* chalcopyrite In$_{0.5}$Al$_{0.5}$As (I$\bar{4}$2d, no. 122): r²SCAN+rVV10 volume per atom 25 Å³ per atom
* MgF$_{2}$ (Cmce, no. 64): r²SCAN volume per atom 12 Å³ per atom; vs expt.: MgF2 (P42/mnm): volume = 10.87 Å³/atom (diffraction)
* YCuOSe (P4/nmm): r²SCAN volume per atom 16 Å³ per atom
* Ti2MoAs5 (C2/m): r²SCAN+rVV10 volume per atom 17 Å³ per atom
* Nb5Co4Ge (Cm): r²SCAN volume per atom 15 Å³ per atom
* BiCuInSe$_{4}$ (R$\bar{3}$m, no. 166): r²SCAN+rVV10 volume per atom 25 Å³ per atom
* Ni$_{2}$SnO$_{4}$ (Fd$\bar{3}$m, no. 227): r²SCAN volume per atom 11 Å³ per atom
* CuNiRu$_{2}$O$_{6}$ (R3, no. 146): r²SCAN+U volume per atom 10 Å³ per atom